{"compound": "NbTaNa2O6", "space_group": "R3, rhombohedral", "method": "SevenNet-0 (machine-learned potential)", "shear modulus (Hill average) [GPa]": 51.43, "Young's modulus (Hill average) [GPa]": 133.7, "elastic constant C11 [GPa]": 199.2, "elastic constant C12 [GPa]": 70.43, "elastic constant C13 [GPa]": 69.26, "elastic constant C33 [GPa]": 184.6}
{"compound": "Co3Mn", "space_group": "P-6m2, hexagonal", "method": "MACE-MPA-0 (machine-learned potential)", "shear modulus (Hill average) [GPa]": 91.53, "Young's modulus (Hill average) [GPa]": 235.6, "elastic constant C11 [GPa]": 321.4, "elastic constant C12 [GPa]": 148.0, "elastic constant C13 [GPa]": 89.23, "elastic constant C33 [GPa]": 363.4}
{"compound": "GaBiAg2O4", "space_group": "P-3m1, trigonal", "method": "MACE-MPA-0 (machine-learned potential)", "shear modulus (Hill average) [GPa]": 22.60, "Young's modulus (Hill average) [GPa]": 62.88, "elastic constant C11 [GPa]": 109.5, "elastic constant C12 [GPa]": 76.86, "elastic constant C13 [GPa]": 68.65, "elastic constant C33 [GPa]": 272.8}
{"compound": "Hf2Si2SeS", "space_group": "P4mm, tetragonal", "method": "SCAN", "remark": "doubtful", "shear modulus (Hill average) [GPa]": 79.61, "Young's modulus (Hill average) [GPa]": 194.8, "elastic constant C11 [GPa]": 268.1, "elastic constant C12 [GPa]": 73.60, "elastic constant C13 [GPa]": 88.97, "elastic constant C33 [GPa]": 112.3}
{"compound": "Pt4CoFe3", "space_group": "C2/m, monoclinic", "method": "PET-OMat-S (machine-learned potential)", "shear modulus (Hill average) [GPa]": 89.49, "Young's modulus (Hill average) [GPa]": 231.8, "Poisson's ratio (Hill average)": 0.295, "longitudinal speed of sound in a polycrystal [km/s]": 4.521, "transverse speed of sound in a polycrystal [km/s]": 2.437, "elastic Debye temperature [K]": 337.1}
{"compound": "Zr2HfBa3O9", "space_group": "P4/mmm, tetragonal", "method": "SevenNet-l3i5 (machine-learned potential)", "shear modulus (Hill average) [GPa]": 91.50, "Young's modulus (Hill average) [GPa]": 228.5, "Poisson's ratio (Hill average)": 0.249, "longitudinal speed of sound in a polycrystal [km/s]": 6.405, "transverse speed of sound in a polycrystal [km/s]": 3.705, "elastic Debye temperature [K]": 494.0}
{"compound": "ordered CdSe0.5Te0.5", "space_group": "R3m, rhombohedral", "method": "GGA-PBEsol", "shear modulus (Hill average) [GPa]": 14.90, "Young's modulus (Hill average) [GPa]": 40.40, "energy relative to the P3m1 structure [meV/atom]": -2.33, "Poisson's ratio (Hill average)": 0.355, "longitudinal speed of sound in a polycrystal [km/s]": 3.385}
{"compound": "Al", "space_group": "Fm-3m", "experimental value": "shear modulus = 26.5 GPa (fcc, polycrystal), Young's modulus = 70 GPa (fcc), C11 = 107 GPa (single crystal, 300 K), C12 = 61.3 GPa (cubic, single crystal, 298 K), C44 = 28.34 GPa (single crystal, 298 K), Poisson's ratio = 0.35 (293 K)", "method": "EAM (force field)", "shear modulus (Hill average) [GPa]": 29.43, "Young's modulus (Hill average) [GPa]": 78.43, "elastic constant C11 [GPa]": 112.7, "elastic constant C12 [GPa]": 60.75, "elastic constant C44 [GPa]": 32.00, "Poisson's ratio (Hill average)": 0.333}
{"compound": "RuAsP", "space_group": "Pmn21", "method": "GGA-PBEsol", "shear modulus (Hill average) [GPa]": 128.8, "Young's modulus (Hill average) [GPa]": 314.2, "Poisson's ratio (Hill average)": 0.220, "longitudinal speed of sound in a polycrystal [km/s]": 6.945, "transverse speed of sound in a polycrystal [km/s]": 4.163}
{"compound": "SnS", "space_group": "Fm-3m, cubic", "system": "at the lattice parameters of PbS", "experimental value": "unstrained SnS (Pnma): shear modulus = 23.11 GPa (polycrystal, 97% dense, ultrasonic speeds), Young's modulus = 39.6 GPa (ultrasonic pulse echo), Poisson's ratio = 0.251 (polycrystal, 97% dense, ultrasonic longitudinal and transverse speeds)", "method": "MACE-MPA-0 (machine-learned potential)", "shear modulus (Hill average) [GPa]": 21.31, "Young's modulus (Hill average) [GPa]": 54.02, "elastic constant C11 [GPa]": 83.83, "elastic constant C12 [GPa]": 16.19, "elastic constant C44 [GPa]": 15.50, "Poisson's ratio (Hill average)": 0.268}
{"compound": "ZnGeN2", "space_group": "P-6m2, hexagonal", "method": "PET-OMAD-S (machine-learned potential)", "shear modulus (Hill average) [GPa]": 61.86, "Young's modulus (Hill average) [GPa]": 165.5, "elastic constant C11 [GPa]": 228.2, "elastic constant C12 [GPa]": 166.4, "elastic constant C13 [GPa]": 118.2, "elastic constant C33 [GPa]": 272.1}
{"compound": "GaB3P4", "space_group": "P-43m", "method": "GGA-PBEsol", "shear modulus (Hill average) [GPa]": 112.4, "Young's modulus (Hill average) [GPa]": 265.7, "elastic constant C11 [GPa]": 260.5, "elastic constant C12 [GPa]": 78.56, "elastic constant C44 [GPa]": 129.5}
{"compound": "Zn4S2SeTe", "space_group": "P3m1, trigonal", "method": "PET-OMat-S (machine-learned potential)", "shear modulus (Hill average) [GPa]": 25.45, "Young's modulus (Hill average) [GPa]": 66.27, "elastic constant C11 [GPa]": 89.36, "elastic constant C12 [GPa]": 39.63, "elastic constant C13 [GPa]": 34.07, "elastic constant C33 [GPa]": 109.2}
{"compound": "α-MoO3", "space_group": "Pnma, orthorhombic", "method": "r²SCAN+rVV10", "shear modulus (Hill average) [GPa]": 49.25, "Young's modulus (Hill average) [GPa]": 116.4, "Poisson's ratio (Hill average)": 0.182}
{"compound": "ordered GaSb0.8As0.2", "space_group": "R3m, rhombohedral", "method": "PET-OMat-S (machine-learned potential)", "shear modulus (Hill average) [GPa]": 29.38, "Young's modulus (Hill average) [GPa]": 72.75, "elastic constant C11 [GPa]": 90.24, "elastic constant C12 [GPa]": 27.16, "elastic constant C13 [GPa]": 21.00, "elastic constant C33 [GPa]": 98.00}
{"compound": "Hg2Th", "space_group": "P63/mmc, hexagonal", "method": "MACE-MPA-0 (machine-learned potential)", "remark": "doubtful: it relaxed to a cell whose proportions differ from the given one's by over 8%", "shear modulus (Hill average) [GPa]": 30.56, "Young's modulus (Hill average) [GPa]": 80.83, "elastic constant C11 [GPa]": 141.3, "elastic constant C12 [GPa]": 69.83, "elastic constant C13 [GPa]": 61.08, "elastic constant C33 [GPa]": 72.03}
{"compound": "Ga4AsN3", "space_group": "P-43m", "method": "GFN1-xTB (tight binding)", "shear modulus (Hill average) [GPa]": 41.98, "Young's modulus (Hill average) [GPa]": 107.9, "elastic constant C11 [GPa]": 123.8, "elastic constant C12 [GPa]": 63.71, "elastic constant C44 [GPa]": 52.50}
{"compound": "RuSbAs", "space_group": "Pmn21, orthorhombic", "method": "PET-OMat-S (machine-learned potential)", "shear modulus (Hill average) [GPa]": 77.86, "Young's modulus (Hill average) [GPa]": 194.0}
{"compound": "SbZn3", "space_group": "Pm-3m, cubic", "system": "at the lattice parameters of TiZn3", "method": "PET-OMAD-S (machine-learned potential)", "shear modulus (Hill average) [GPa]": 23.63, "Young's modulus (Hill average) [GPa]": 68.15, "elastic constant C11 [GPa]": 229.3, "elastic constant C12 [GPa]": 178.1, "elastic constant C44 [GPa]": 22.41, "Poisson's ratio (Hill average)": 0.442}
{"compound": "CoPdSi4", "space_group": "P4/mmm, tetragonal", "method": "SevenNet-l3i5 (machine-learned potential)", "remark": "doubtful: it relaxed to a cell whose proportions differ from the given one's by over 8%", "shear modulus (Hill average) [GPa]": 30.61, "Young's modulus (Hill average) [GPa]": 85.92, "elastic constant C11 [GPa]": 187.9, "elastic constant C12 [GPa]": 119.1, "elastic constant C13 [GPa]": 133.9, "elastic constant C33 [GPa]": 187.6}
{"compound": "ordered Ge0.25Si0.75O2", "space_group": "P2/m, monoclinic", "method": "rigid-ion Morse (force field)", "shear modulus (Hill average) [GPa]": 145.5, "Young's modulus (Hill average) [GPa]": 375.4, "Poisson's ratio (Hill average)": 0.290, "longitudinal speed of sound in a polycrystal [km/s]": 10.37, "transverse speed of sound in a polycrystal [km/s]": 5.636, "elastic Debye temperature [K]": 913.4}
{"compound": "Ni3CoFe8", "space_group": "P-3m1, trigonal", "method": "SevenNet-0 (machine-learned potential)", "shear modulus (Hill average) [GPa]": 67.66, "Young's modulus (Hill average) [GPa]": 186.7, "elastic constant C11 [GPa]": 388.4, "elastic constant C12 [GPa]": 213.4, "elastic constant C13 [GPa]": 164.0, "elastic constant C33 [GPa]": 478.4}
{"compound": "CuMgSe2", "space_group": "R3m", "method": "PET-OMat-S (machine-learned potential)", "shear modulus (Hill average) [GPa]": 10.06, "Young's modulus (Hill average) [GPa]": 28.36, "elastic constant C11 [GPa]": 73.03, "elastic constant C12 [GPa]": 44.97, "elastic constant C13 [GPa]": 39.78, "elastic constant C33 [GPa]": 74.39}
{"compound": "Ni2PdPtGe4", "space_group": "Pm, monoclinic", "method": "MACE-MPA-0 (machine-learned potential)", "shear modulus (Hill average) [GPa]": 45.55, "Young's modulus (Hill average) [GPa]": 121.8}